Computed values

Task: estimate the r²SCAN+rVV10 result for LaMgNi₄(110) in F-43m, no. 216 (no spin).
Answer: surface energy γ 1.7 J m-2

Q: What does r²SCAN with spin-orbit coupling, self-consistent give for B2 MnNi in Pm-3m, no. 221?
A: The self-consistent r2SCAN magnetocrystalline anisotropy constant K is 0.00 MJ/m³ and the MAE per magnetic atom (r2SCAN, self-consistent) is 0.000 meV.

Q: What does r2SCAN give for NaSr₂AlP₃(20-1) in C2/m, no. 12?
A: The surface energy γ is 0.7 J m-2.

Q: What does r2SCAN give for Y4SiS3 in I4/mmm?
A: The V/N is 22 Å³ per atom.

Task: estimate the PBEsol+DMFT at 600 K with a fixed double counting, paramagnetic result for Ti₅Ge₄ in Pnma, no. 62.
Answer: energy gap from paramagnetic DMFT 0.0 eV, DMFT mass enhancement 1/Z 1.21, electronic specific heat coefficient γ per formula unit from dynamical mean-field theory 14.3 mJ/(mol K²), equal-time local moment from DMFT 1.65 μB and long-lived local magnetic moment (DMFT) 0.15 μB

Task: estimate the r2SCAN result for Ba₂SrPd in Immm, no. 71.
Answer: V/N 49 Å³ per atom

Q: What does r²SCAN+U give for HfTiO₄ in P-1, no. 2?
A: The computed smallest direct gap is 3.86 eV.

Q: What does diffusion Monte Carlo on cohesion (with LDA's fixed nodes) give for Ca4AsBr5 in C2/m?
A: The DMC cohesive energy is 3.90 eV/atom.

Q: What does r²SCAN+DMFT at 600 K with a fixed double counting, paramagnetic give for Ru₂MoGa in Fm-3m, no. 225 (double counting: fixed, bands: r2scan, kelvin: 600)?
A: The energy gap from paramagnetic DMFT is 0.0 eV, the DMFT mass enhancement 1/Z is 1.26, the electronic specific heat coefficient γ per formula unit from dynamical mean-field theory is 13.4 mJ/(mol K²) and the equal-time local moment from DMFT is 1.787 μB.

Task: estimate the AFQMC on cohesion (with the RPA's size correction) result for CdCN₂ in R-3m, no. 166.
Answer: atomisation energy per atom calculated with AFQMC 4.52 eV/atom and relative correlation contribution to the cohesive energy 44 %

Q: What does r²SCAN+rVV10 give for BaIr₂In₃ in Cmcm, no. 63?
A: The V/N is 23 Å³ per atom.

Task: estimate the PBEsol result for Cr₃Si(111) in Pm-3n, no. 223 (no spin).
Answer: surface energy γ 3.6 J m-2

Task: estimate the PBEsol result for Ti2Ni3Zn in P-3m1.
Answer: bulk modulus B0 176 GPa

Q: What does r2SCAN give for DyThNi4 in F-43m?
A: The V/N is 15 Å³ per atom.

In the lab, Sr2ZnTeO6 (C2/m) shows a band gap of 4.14 eV (powder, 298 K, diffuse reflectance).
Task: estimate the HSE06 result for Sr₂ZnTeO₆ in P2₁/c, no. 14.
Answer: computed VBM–CBM gap 3.5 eV

Q: What does r2SCAN give for Na4Al3Si3O12(OCN) in Ccc2?
A: The V/N is 14 Å³ per atom.

Q: What does r²SCAN+U+rVV10 give for CaV3O8 in C2/m?
A: The V/N is 13 Å³ per atom.

Task: estimate the r²SCAN+rVV10 result for Ag₄Hg₃Sn₂Se₉(1-10) in P1, no. 1.
Answer: surface energy γ 0.3 J m-2

Q: What does r2SCAN give for MgMnGe in P4/nmm, no. 129?
A: The energy release (−ΔE) on reactive uptake of N₂ is 2.82 eV per molecule and the first-step gravimetric N₂ capacity is 6.1 %.

Q: What does HSE06 give for NaLaNb2O7 in I-4m2?
A: The computed VBM–CBM gap is 3.1 eV.

Q: What does diffusion Monte Carlo on cohesion (with LDA's fixed nodes) give for ZrNI in R-3m, no. 166?
A: The DMC cohesive energy is 5.712 eV/atom.

Task: estimate the r²SCAN+rVV10 result for CuGaTeS in Cc, no. 9.
Answer: bulk modulus B0 71 GPa

Experimentally, Ca3N2 (Ia-3) has a formation enthalpy of -103.2 kcal/mol.
Task: estimate the the RPA on formation and cohesion (on r²SCAN's orbitals) result for Ca3N2 in C2/m.
Answer: RPA atomization energy per atom 3.63 eV/atom and RPA energy of formation ΔEf -0.79 eV/atom

Q: What does r2SCAN give for Zr₃Zn₁₁(011) in Immm, no. 71?
A: The WF is 4.3 eV.